tetragonal Hf2ZrRh (space group No. 123), +0.8% axial strain in the [110] direction by HSEsol+SOC → V/N 19.3 Å³/atom
trigonal Mg2SiO4 (space group No. 164), -1.2% axial strain in the [1-100] direction by r²SCAN → V/N 10.4 Å³/atom; vs experimental value: unstrained Mg2SiO4 (Pnma): volume 10.34 Å³/atom (diffraction)
AlB2-type YSi2, +0.8% axial strain in the [0001] direction by HSE → V/N 18.9 Å³/atom; vs experimental value: unstrained YSi2 (P6/mmm): volume 17.71 Å³/atom (diffraction)
tetragonal In2CS (space group No. 115) by PET-OMAD-S+D3(BJ) (machine-learned potential) → V/N 20.0 Å³/atom
monoclinic CdHg2In3Sb3Se3 (space group No. 8) by GGA-PBEsol → V/N 31.7 Å³/atom
tetragonal TaAl3 (space group No. 123) by r²SCAN → V/N 16.4 Å³/atom; vs experimental value: TaAl3 (I4/mmm): volume 15.75 Å³/atom (293 K, diffraction)
orthorhombic ordered Sc0.5In0.5N (space group No. 59), under 6 GPa by PET-OMAD-S (machine-learned potential) → V/N 11.5 Å³/atom
orthorhombic HfRhNiCu (space group No. 47) by WC → V/N 13.6 Å³/atom
orthorhombic ordered Mg0.5Zn0.5O (space group No. 65) by rigid-ion Morse (force field) → V/N 12.4 Å³/atom
delafossite AgAlO2 (space group R-3m), at 3 GPa by r²SCAN → V/N 10.8 Å³/atom; vs experimental value: AgAlO2 (P63/mmc) at ambient pressure: volume 11.09 Å³/atom (diffraction)
orthorhombic W2IrNi (space group No. 25), -3% axial strain in the [100] direction by HSE12s → V/N 13.6 Å³/atom
TiV2WN4 (space group P3m1) by PET-OMAD-S (machine-learned potential) → V/N 9.1 Å³/atom